DFT results

Q: What does r2SCAN give for Cs₂KIrO₆ (Fm3̄m)?
A: The average volume per atom is 18.1 Å³ per atom.

Q: What does HSE06 give for Ba₃Er₄O₉ (R3) (remark: 4f moments left out)?
A: The total magnetic moment per atom is 0.00 μ_B/atom.

Q: What does G0W0 with the Bethe-Salpeter equation (from r2SCAN) give for calcite-type zinc(II) carbonate?
A: The lowest G₀W₀-BSE excitation energy at Q = 0 is 6.12 eV and the computed exciton binding energy Eb accounted for in the optical band gap is 1.75 eV.

Q: What does DD-r2SCANH with spin-orbit coupling give for brannerite-type thorium titanate?
A: The computed electronic band gap is 5.18 eV.

Q: What does r2SCAN give for GeTc₂O₆ (P3̄1m)?
A: The total magnetic moment per atom is 0.00 μ_B/atom.

Task: estimate the r2SCAN result for Na₄Bi₂HgO₈ (P2).
Answer: average volume per atom 14.2 Å³ per atom

Q: What does r2SCAN give for LiTbNiSb₂ (P4/nmm)?
A: The average volume per atom is 21.2 Å³ per atom.

Q: What does r2SCAN+rVV10 give for Li2CoCl4 (Imma)?
A: The density is 2.67 g/cm3, the formation energy with respect to competing phases is 14 meV/atom and the cohesive energy is 3.59 eV/atom.

In experiments on BaFe2O4 (Cmc21), the volume is 15.47 Å³/atom (diffraction).
Q: What does r2SCAN+U give for barium monoferrite (BaFe₂O₄) (P3̄1m)?
A: The average volume per atom is 15.9 Å³ per atom.

Q: What does r2SCAN+rVV10 give for TlPrHg₂Te₄ (P3m1)?
A: The modulus of rigidity is 12.8 GPa and the Young's modulus of elasticity is 34.4 GPa.

Q: What does r2SCAN+rVV10 give for Cs2MgCl4 (Pnma)?
A: The total magnetic moment per atom is 0.00 μ_B/atom.

Q: What does r2SCAN+U give for CaUF₆ (P4₂/m) (remark: the magnetic order is undecided)?
A: The total magnetic moment per atom is 0.00 μ_B/atom.

Task: estimate the r2SCAN result for strontium dibromide (SrBr₂) (Pnnm).
Answer: total magnetic moment per atom 0.00 μ_B/atom

Task: estimate the r2SCAN+rVV10 result for Rb₃Mo₇S₁₄F₃ (C2/m).
Answer: E_form -1.37 eV/atom

Task: estimate the r2SCANh result for Ra₂CdWO₆ (Fm3̄m).
Answer: average volume per atom 15.0 Å³ per atom

Task: estimate the r2SCAN result for Ta₂Ru₃Pd₃ (Pmmm).
Answer: density 13.84 g/cm3, formation energy with respect to competing phases 52 meV/atom, cohesive energy 6.21 eV/atom and density of states at the Fermi level 0.61 per eV per atom

Q: What does r2SCAN give for Sr3Sc2Si3O12 (Ia-3d)?
A: The density is 4.23 g/cm3, the formation energy with respect to competing phases is 4 meV/atom and the cohesive energy is 6.49 eV/atom.

Task: estimate the PBEsol result for TiWP (Pnma) (remark: metallic, and in good metals electrons carry most of the heat).
Answer: Debye velocity vD 3.50 km/s, maximum sound velocity over all directions 6.40 km/s, minimum sound velocity over all directions 2.51 km/s, polycrystalline acoustic impedance 61.1 MRayl and Cahill's glass limit of the phonon thermal conductivity at 300 K 1.01 W m⁻¹ K⁻¹

Experiment gives MnF3 (monoclinic, C2/c) an ordered moment of 4 μB (for Mn, 4.2 K).
Q: What does r2SCAN+U give for MnF3 (R-3)?
A: The maximum magnetic moment on an individual atom is 3.94 Bohr magnetons, the spontaneous magnetization is 0.87 T and the energy of the lowest non-ferromagnetic order relative to the ferromagnetic state is 66 meV per magnetic atom.

Q: What does r2SCAN give for GdZnCl₅ (P4/n)?
A: The total magnetic moment per atom is 0.00 μ_B/atom.

Task: estimate the r2SCAN+rVV10 result for CrSbS (P2₁3).
Answer: E_form -0.49 eV/atom

Experimentally, NiB (CrB type, Cmcm) has a density of 7.13 g/cm³.
Task: estimate the r2SCAN result for nickel monoboride (NiB) (P6₃/mmc).
Answer: density 6.87 g/cm3, formation energy with respect to competing phases 149 meV/atom, cohesive energy 5.52 eV/atom and density of states at the Fermi level 0.45 per eV per atom

Task: estimate the r2SCAN result for CaCoSi₃ (Cmmm).
Answer: total magnetic moment per atom 0.00 μ_B/atom

Task: estimate the r2SCAN+rVV10 result for IrSBr (R3̄) (ISPIN = 1).
Answer: average volume per atom 20.0 Å³ per atom

Task: estimate the r2SCAN result for BaRh2Sn2 (P4/nmm) (no spin).
Answer: modulus of rigidity 25 GPa and Young's modulus of elasticity 70 GPa

Q: What does r2SCAN+U+rVV10 give for LuCrF₅ (P1̄)?
A: The average volume per atom is 15.3 Å³ per atom.

Task: estimate the r2SCAN result for VPd2Be2 (P4mm).
Answer: maximum magnetic moment on an individual atom 1.26 Bohr magnetons, spontaneous magnetization 0.19 T, magnitude of the spin polarization at the Fermi level 13 % and energy of the lowest non-ferromagnetic order relative to the ferromagnetic state 3 meV per magnetic atom

Q: What does PBE give for SmPdGa3 (I4mm) (remark: 4f moments left out)?
A: The total magnetic moment per atom is 0.00 μ_B/atom.

Q: What does HSE06 give for InGeAsSe (P3̄m1)?
A: The computed electronic band gap is 0.77 eV.

Q: What does r2SCAN give for ordered Sn₀.₆Ge₀.₄O₂ (P2₁/c)?
A: The E_form is -1.80 eV/atom.

Task: estimate the r2SCAN+rVV10 result for Li₃CdZn₂Sb₃ (Imm2).
Answer: average volume per atom 22.1 Å³ per atom

Q: What does r2SCAN give for GdZn2In (Pmma)?
A: The total magnetic moment per atom is 0.00 μ_B/atom.